DFT results

Task: estimate the DFT (r2SCAN) result for indium gallium phosphide (In5GaP6) (Pm) (remark: doubtful: it includes the strain energy of another functional's geometry).
Answer: formation energy -0.39 eV/atom

When F2Fe2OS2Sr2 (I4/mmm) is measured, the ordered moment is 3.3 μB (for Fe, give or take 0.1, taking the structure to be a non-collinear two-k one, at 12 to 20 K, by neutron diffraction, on a powder).
Task: estimate the DFT-PBE result for F2Fe2OS2Sr2 (I4/mmm) (uniaxial strain ∥ [100]: -1%).
Answer: density of states within about 0.2 eV of the Fermi level 0.412 states/eV per atom, largest spin moment on one atom 3.395 μB, energy relative to the unstrained cell 0.588 meV/atom and uniaxial stress, positive in tension -1.012 GPa

Task: estimate the SCAN result for Mg2CuCd (Fm-3m).
Answer: density of states within about 0.2 eV of the Fermi level 0.262 states/eV per atom and mean Fermi velocity 12.83 10⁵ m/s

Task: estimate the DFT (LDA) result for C2SiZr (P-6m2) (remark: without LO-TO splitting).
Answer: highest zone-center phonon frequency 806 cm-1

Task: estimate the DFT-PBE result for ordered CdSe0.6Te0.4 (Imm2) ([100]–[001] shear strain: +1.12%).
Answer: mean distance to the nearest neighbour 2.719 Å, shortest distance from Se to its first shell of neighbours 2.682 Å and longest distance from Se to its first shell of neighbours 2.717 Å

Task: estimate the PET-MAD-S 1.6 (machine-learned potential) result for FHHg (F-43m).
Answer: volume 13.4 Å³/atom

Experimentally, HfO4Si (amorphous) has a band gap of 6.0 eV.
Q: What does TPSS give for HfO4Si (P-3m1)?
A: The computed band gap is 4.37 eV.

Task: estimate the HSE06@PBE result for ordered Ge0.25Si0.75O2 (C2) (+1.5% (001) biaxial strain).
Answer: computed smallest direct gap 6.355 eV

Task: estimate the DFT (r2SCAN) result for magnesium copper oxide (MgCuO2) (R-3m).
Answer: density of states within about 0.2 eV of the Fermi level 0.818 states/eV per atom, mean Fermi velocity 1.261 10⁵ m/s, spin polarisation near the Fermi level -100 % and largest spin moment on one atom 0.633 μB

Q: What does PW91 give for AsIn2N (Pmn21) (+1.2% (001) biaxial strain) (remark: doubtful)?
A: The energy relative to the unstrained cell is 2.324 meV/atom.

Task: estimate the GW (G0W0@PBEsol) result for O3-NaScO2 (R-3m) (+3% biaxial strain in the (0001) plane, other dimensions held).
Answer: computed band gap 6.43 eV

Task: estimate the Stillinger-Weber (force field) result for Hg6S2SeTe3 (P31m) (-2.25% equibiaxial strain in (10-10), other strain components zero).
Answer: energy relative to the unstrained cell 10.57 meV/atom and mean in-plane stress, positive in tension -2.638 GPa